{"compound": "rock-salt ZrC", "space_group": "Fm-3m", "experiment": "volume 12.98 Å³/atom (298 K, diffraction)", "method": "r2SCAN", "V/N [Å³ per atom]": 13.1}